{"compound": "weberite Cd2Sb2O7", "system": "(001) slab", "method": "r2SCAN+rVV10", "semilocal electron affinity [eV]": 4.75, "semilocal ionisation energy [eV]": 6.29}
{"compound": "crystal of GaSb grown at anion share 0 and a temperature of 400 °C, with cadmium doping of 10^15.6 per cm³", "method": "VASP (PBEsol with hybrid band edges)", "log10 of the holes per cm³": 17.93, "acceptor level [eV]": 0.0118, "log10 of the compensating charge per cm³": 13.44, "supersaturation [eV]": -0.504}
{"compound": "crystal of GaAs grown at anion share 0.52 and a temperature of 600 °C, with beryllium doping of 10^18.45 per cm³", "method": "VASP (PBEsol with hybrid band edges)", "remark": "in holes, at the solubility limit", "log10 of the doping limit per cm³": 19.57}
{"compound": "Si(111) surface with 2/3 ML of H and 1/3 ML of Cl at a strain of +0.5%", "method": "DFT-PBEsol", "remark": "counted from the hydrogen-terminated face", "added surface stress [N/m]": 0.0283}
{"compound": "PbHgF6 (lead mercury fluoride)", "space_group": "R-3", "method": "r2SCAN+rVV10", "density-of-states mass of the electrons [mₑ]": 0.50, "electron mass in the lightest direction [mₑ]": 0.47, "electron mass in the heaviest direction [mₑ]": 0.52, "electrons' distance to the next band at their edge [eV]": 4.52, "density-of-states mass of the holes [mₑ]": 11.11, "hole mass in the lightest direction [mₑ]": 1.73}
{"compound": "PbLaO2Br", "space_group": "Cmcm", "method": "r2SCAN+rVV10", "density [g/cm³]": 7.29, "energy above competing phases [meV/atom]": 12, "cohesive energy [eV/atom]": 5.40}
{"compound": "Bi5Cu4S10 (bismuth copper sulfide)", "space_group": "C2/m", "method": "PET-MAD corrected by r2SCAN, by classical dynamics", "remark": "an upper limit", "log tracer diffusion coefficient of Cu (or its upper limit) at 600 K in the perfect crystal [log₁₀ of cm²/s]": -8.28}
{"compound": "BaTeO3", "space_group": "P21/m", "system": "(001) surface", "method": "r2SCAN+rVV10", "semilocal ionisation energy [eV]": 5.23, "semilocal electron affinity [eV]": 2.34}
{"compound": "calcio-olivine (Ca2SiO4)", "method": "DFT-r2SCAN", "volume [Å³ per atom]": 14, "expt.": "volume = 13.81 Å³/atom (diffraction)"}
{"compound": "Cl2 Nb1 O1", "space_group": "C2/m", "method": "r2SCAN+rVV10", "volume [Å³ per atom]": 20}
{"compound": "AlN: AlN with 1 O and 2 Si added, and 2 Al removed, in charge state −2, structure ea95c9", "method": "Our DFT code (PBEsol)", "energy from the start [eV]": 0.64}
{"compound": "Zr2Nb2Tl2C3 (zirconium niobium thallium carbide)", "space_group": "P-3m1", "method": "r2SCAN+rVV10", "volume [Å³ per atom]": 16}